Computed values

BaCuAlSi₂ (barium copper aluminum silicide) (I4̄m2, no. 119), (100) surface plane, slab thickness = 6.5 Å / HSE / work function 3.73 eV
zirconium(IV) selenide (ZrSe₂) (Pca2₁, no. 29), (100) surface plane, slab thickness = 10.0 Å / r²SCAN / ionization energy 4.35 eV; vs experiment: ZrSe2 (P-3m1): ionisation energy 6.12 eV (single crystal, (001) face, photoemission)
Sr₄HfO₆ (strontium hafnium oxide) (R3̄c, no. 167), point defect V_Sr⁰ (6-fold site), 44-atom supercell, elemental reference states / r²SCAN+D3(BJ) / formation energy 7.30 eV
intermetallic ZnAl (P4/mmm, no. 123), point defect Mg_Zn, 1 of 16 replaced / r²SCAN / lattice constant a 2.811 Å / lattice constant c 3.929 Å / mean distance from the doped site to its 12 nearest neighbours 2.837 Å / change in volume per atom 1.304 %